Calculated properties

perovskite SrHfS3 (Pnma) by DFT-HSE06 -> high-frequency relative permittivity 6.06, refractive index n 2.46, birefringence 0.195, below-gap reflectance 0.178, electronic polarizability αe 17.1 Å³ per formula unit
Ba(OH)₂·H₂O (Pmc2₁) by r2SCAN and r2SCAN+rVV10 -> high-frequency relative permittivity 2.73, ε_ion 5.20, refractive index n 1.65, birefringence 0.064, below-gap reflectance 0.061, electronic polarizability αe 7.24 Å³ per formula unit
MgScO(BO₃) (Pnma) by DFT-HSE06 -> high-frequency relative permittivity 3.13, refractive index n 1.77, birefringence 0.023, below-gap reflectance 0.077, electronic polarizability αe 7.09 Å³ per formula unit
Ba₂Cu₂CrF₁₂ (P-1) by PBEsol+U -> high-frequency relative permittivity 2.97, ε_ion 8.78, refractive index n 1.72, birefringence 0.069, below-gap reflectance 0.070, electronic polarizability αe 21.4 Å³ per formula unit
La2HfO5 (C2/c) by DFT-HSE06 -> high-frequency relative permittivity 4.03, refractive index n 2.01, birefringence 0.031, below-gap reflectance 0.112, electronic polarizability αe 14.6 Å³ per formula unit
O3-lithium chromium oxide by r2SCAN+U and HSE06 -> high-frequency relative permittivity 4.14, ε_ion 8.83, refractive index n 2.03, birefringence 0.326, below-gap reflectance 0.116, electronic polarizability αe 4.26 Å³ per formula unit
SrMgH4 (Cmc21) by DFT-HSE06 -> high-frequency relative permittivity 3.78, refractive index n 1.94, birefringence 0.022, below-gap reflectance 0.103, electronic polarizability αe 8.54 Å³ per formula unit
SrMo3O6(PO4)2 (P21/m) by r2SCAN+U and HSE06 -> high-frequency relative permittivity 3.53, ε_ion 7.16, refractive index n 1.88, birefringence 0.209, below-gap reflectance 0.093, electronic polarizability αe 28.9 Å³ per formula unit
magnesium orthogermanate (Mg₂GeO₄) (Fddd) by DFT-HSE06 -> high-frequency relative permittivity 2.99, refractive index n 1.73, birefringence 0.072, below-gap reflectance 0.071, electronic polarizability αe 7.40 Å³ per formula unit [experiment: Mg2GeO4 (spinel, Fd-3m): refractive index = 1.768 (at 589 nm)]
Ca3GeSe4 (Pmm2) by DFT-HSE06 -> high-frequency relative permittivity 7.41, refractive index n 2.72, birefringence 0.360, below-gap reflectance 0.214, electronic polarizability αe 32.8 Å³ per formula unit
Ba₆AsP₃ (R3) by r2SCAN and r2SCAN+rVV10 -> high-frequency relative permittivity 6.65, ε_ion 6.92, refractive index n 2.58, birefringence 0.169, below-gap reflectance 0.195, electronic polarizability αe 64.5 Å³ per formula unit
PbTi(PO₄)₂ (C2/c) by DFT-r2SCAN (remark: has imaginary modes) -> high-frequency relative permittivity 3.78, refractive index n 1.94, birefringence 0.066, below-gap reflectance 0.103, electronic polarizability αe 18.4 Å³ per formula unit, largest ωLO among the polar modes 1166 1/cm
brannerite-type magnesium metavanadate (C2/m) by DFT-HSE06 -> high-frequency relative permittivity 4.31, refractive index n 2.08, birefringence 0.303, below-gap reflectance 0.123, electronic polarizability αe 12.7 Å³ per formula unit
mercury(I) tellurite (Hg₂TeO₃) (Pma2) by DFT-HSE06 -> high-frequency relative permittivity 4.65, refractive index n 2.16, birefringence 0.017, below-gap reflectance 0.134, electronic polarizability αe 15.3 Å³ per formula unit
CaCuN (P42/mmc) by DFT-HSE06 -> high-frequency relative permittivity 7.17, refractive index n 2.68, birefringence 0.257, below-gap reflectance 0.208, electronic polarizability αe 7.30 Å³ per formula unit
Hg1201 (Ba₂CuHgO₄) (P4/mmm) by r2SCAN and HSE06 -> high-frequency relative permittivity 4.17, ε_ion 6.72, refractive index n 2.04, birefringence 0.107, below-gap reflectance 0.117, electronic polarizability αe 17.8 Å³ per formula unit
fluorite-type radium fluoride by DFT-r2SCAN -> high-frequency relative permittivity 2.29, ε_ion 5.46, refractive index n 1.51, birefringence 0.000, below-gap reflectance 0.042, electronic polarizability αe 4.70 Å³ per formula unit
Sr3ZnNb2O9 (P-3m1) by DFT-HSE06 -> high-frequency relative permittivity 4.21, refractive index n 2.05, birefringence 0.024, below-gap reflectance 0.119, electronic polarizability αe 24.0 Å³ per formula unit
LuTaO4 (I41/a) by DFT-r2SCAN -> high-frequency relative permittivity 4.37, ε_ion 17.5, refractive index n 2.09, birefringence 0.059, below-gap reflectance 0.124, electronic polarizability αe 8.98 Å³ per formula unit [experiment: LuTaO4 (M'-type fergusonite, P2/a, P2/c): electronic permittivity = 4.18 (ceramic, 300 K, infrared reflectivity fit)]
AgZn2InS4 (I-42m) by DFT-r2SCAN -> high-frequency relative permittivity 5.99, ε_ion 3.16, refractive index n 2.45, birefringence 0.025, below-gap reflectance 0.176, electronic polarizability αe 26.2 Å³ per formula unit
Cs2VO(P2O7) (Pnma) by r2SCAN+U and HSE06 -> high-frequency relative permittivity 2.51, ε_ion 3.84, refractive index n 1.58, birefringence 0.013, below-gap reflectance 0.051, electronic polarizability αe 18.6 Å³ per formula unit
BaGdZn₃GaO₇ (P6₃mc) by DFT-HSE06 -> high-frequency relative permittivity 3.57, refractive index n 1.89, birefringence 0.002, below-gap reflectance 0.095, electronic polarizability αe 20.1 Å³ per formula unit
MnSnF₄ (P-1) by DFT-HSE06 -> high-frequency relative permittivity 2.93, refractive index n 1.71, birefringence 0.072, below-gap reflectance 0.069, electronic polarizability αe 8.19 Å³ per formula unit
Sr₃InN₃ (P6₃/m) by DFT-HSE06 -> high-frequency relative permittivity 5.92, refractive index n 2.43, birefringence 0.361, below-gap reflectance 0.174, electronic polarizability αe 21.2 Å³ per formula unit